We ran r2SCAN+SOC on a (110)-oriented CdSbSe₂I surface (C2/m) (7.9 Å film) (remark: doubtful: it includes the strain energy of another functional's geometry) and found that its surface energy is 0.17 J/m2.
When LaYTa₂O₈ (C2) is calculated with SOGGA11, the formation energy is -2.88 eV/atom.
As measured, undoped CsAgSe4 (P212121) has a band gap of 1.63 eV (optical diffuse reflectance). When the neutral silver vacancy (VAg) in CsAgSe₄ (P2₁2₁2₁) (24-atom cell) is calculated with DFT-HSE06, the calculated widest gap near the Fermi level is 1.814 eV and the calculated gap between filled and empty levels is 0.000 eV.
When the neutral germanium vacancy (VGe) in Ca₃RhGa₃Ge₂ (P6̄2m) (27-atom cell) is calculated with TASK, the density of states within about 0.4 eV of the Fermi level is 0.409 states/eV per atom.
We ran MACE-MPA-0 (machine-learned potential) on TiSi₂O₆ (Cc) and found that its volume is 15.5 Å³/atom.
When Hg substituting for Zn (site 2 of 2) in CdZn2Te3 (C2221) (1 in 8) is calculated with DFT-r2SCAN, the lattice constant a is 6.323 Å, the lattice constant b is 18.79 Å, the lattice constant c is 6.303 Å, the mean distance from the doped site to its 4 nearest neighbours is 2.825 Å and the change in volume per atom is 1.780 %.
When bromine substituting for tellurium (BrTe) (next to 3 Ge and 2 La) in LaAgGeTe₃ (P2₁/m) (1 in 12) is calculated with DFT-HSE06, the calculated widest gap near the Fermi level is 1.288 eV and the calculated gap between filled and empty levels is 0.000 eV.
We ran DFT-HSE06 on antimony substituting for aluminum (SbAl) in B1 AlN (1 in 27) (remark: doubtful: it includes the strain energy of another functional's geometry) and found that its substitution energy is 9.73 eV.
When carbon substituting for nitrogen (CN) (site 3 of 3) in Ga₄N₃P (Pm) (1 in 12) is calculated with DFT-PBEsol, the substitution energy is 2.01 eV.
We ran BEEF-vdW on a (001)-cut slab of Au₅Zn₂Ga₂ (about 10 Å thick (on the ordered crystal's own axes), with Ag for the outermost Au) and found that its density of states within about 0.2 eV of the Fermi level is 0.262 states/eV per atom.
We ran DFT-r2SCAN on copper substituting for nickel (CuNi) in Hf₂Ni (I4/mcm) (25% Cu) (remark: doubtful: the average over energy may be far from the value at the Fermi level itself, and can even change the other way) and found that its density of states within about 0.4 eV of the Fermi level is 1.021 states/eV per atom.
We ran r2SCAN+SOC on a (010)-oriented In₈GaBi₂ surface (Immm) (8.0 Å film) (remark: doubtful) and found that its density of states within about 0.2 eV of the Fermi level is 0.366 states/eV per atom.
We ran DFT-HSE06 on Ag substituting for Cu (next to 3 Cu and 9 Pt) in Pt2Cu (P3m1) (1 in 12) (remark: doubtful: it includes the strain energy of another functional's geometry) and found that its substitution energy is 0.46 eV.
When Zr₈Zn₇Cu (I4/mmm) (close pair) is calculated with HISS (remark: doubtful: it includes the strain energy of another functional's geometry), the interaction energy of the pair (negative for attraction) is 0.089 eV.
We ran optB88-vdW on nickel substituting for silver (NiAg) (5-fold site) in Sr₂PdAg₃Sb₄ (P4̄m2) (16.7% Ni) and found that its density of states within about 0.4 eV of the Fermi level is 0.384 states/eV per atom.
When a neutral N vacancy (next to 3 In and 1 Sc) in ScIn4AlN6 (C2) (36-atom cell) is calculated with DFT-r2SCAN, the net spin moment of the cell is 1 μB and the largest spin moment on one atom is 0.085 μB.